Task: estimate the r2SCAN result for Ag2InAsS4 (I-4).
Answer: volume 24.5 Å³ per atom

Q: What does HSE06 give for orthorhombic tantalum zinc nitride (Ta3ZnN) (Cmcm)?
A: The volume is 14.2 Å³ per atom.

Q: What does HSE06 give for tetragonal Y-Zr-Co compound YZrCo2 (P4/mmm)?
A: The volume is 18.5 Å³ per atom.

Q: What does r2SCAN give for Ni3Al5 (C2/m) (+1.5% biaxial strain in the (001) plane)?
A: The volume is 13.2 Å³ per atom.

Task: estimate the PET-OMat-S (machine-learned potential) result for tetragonal Co-Al-Sn compound Co2AlSn (P4/mmm) (P4/mmm-ordered, unlike-pair fraction 33%).
Answer: volume 13.6 Å³ per atom

Q: What does rev-vdW-DF2 give for Ni2Se3S (C2/m) (C2/m order with 33% unlike pairs)?
A: The volume is 17.3 Å³ per atom.

Q: What does PBEsol give for monoclinic Ag2Ta2Se5S (Cm) (+2% uniaxial strain parallel to [010])?
A: The volume is 20.4 Å³ per atom.

Task: estimate the PBEsol result for monoclinic CdBH5 (C2/c).
Answer: volume 9.7 Å³ per atom

Task: estimate the r2SCAN result for tetragonal strontium zirconium oxide (Sr4Zr3O10) (I4/mmm) (+1% uniaxial strain parallel to [100]).
Answer: volume 14.9 Å³ per atom

Q: What does TM give for gamma-Si3N4?
A: The volume is 8.3 Å³ per atom.
Experimentally, Si3N4 (P63/m) has a volume of 10.40 Å³/atom (295 K, diffraction).

Q: What does LDA give for rhombohedral magnesium bismuth fluoride (MgBiF6) (R-3m) (at p = 8 GPa)?
A: The volume is 11.4 Å³ per atom.

Task: estimate the r2SCAN+D3(BJ) result for hexagonal bismuth chloride (BiCl5) (P6_3/mmc).
Answer: volume 31.8 Å³ per atom

Q: What does r2SCAN give for tetragonal barium platinum arsenide (BaPt2As) (I-42d)?
A: The volume is 27.6 Å³ per atom.

Q: What does PET-MAD-S 1.6 (machine-learned potential) give for Mg2Cd5Te7 (R3m) (+1.5% biaxial strain in the (0001) plane)?
A: The volume is 35.3 Å³ per atom.

Q: What does HSE06 give for orthorhombic Fe-Sn-Pb compound FeSnPb (Ima2) (remark: doubtful)?
A: The volume is 21.9 Å³ per atom.

Q: What does WC give for hexagonal strontium gold phosphide (SrAuP) (P6_3/mmc)?
A: The volume is 22.7 Å³ per atom.

Q: What does PET-OMat-S (machine-learned potential) give for trigonal vanadium molybdenum aluminum carbide (V3MoAl2C2) (P3m1)?
A: The volume is 12.4 Å³ per atom.

Task: estimate the PBEsol result for SnPb2STe2 (C2/c) (remark: doubtful: it relaxed to a cell whose proportions differ from the given one's by over 8%).
Answer: volume 30.0 Å³ per atom

Q: What does r2SCAN give for orthorhombic chromium tantalum molybdenum carbide (Cr2TaMoC4) (Pmm2) (Pmm2-ordered, unlike-pair fraction 67%)?
A: The volume is 9.7 Å³ per atom.

Task: estimate the HSE06 result for BaSrPdAg3Ga4 (I212121) (+4.5% uniaxial strain along [001]).
Answer: volume 22.7 Å³ per atom

Task: estimate the r2SCAN result for monoclinic Ti-Pd-Ag compound TiPd2Ag4 (C2/m).
Answer: volume 16.3 Å³ per atom

Q: What does PBEsol give for monoclinic La3GeS2 (C2/c)?
A: The volume is 26.2 Å³ per atom.

Q: What does r2SCAN+SOC give for tetragonal magnesium gold tin selenide (MgAu2SnSe4) (I-4)?
A: The volume is 26.8 Å³ per atom.

Q: What does PBEsol give for tetragonal In4GeS3 (I4/mmm) (at p = 2 GPa)?
A: The volume is 21.1 Å³ per atom.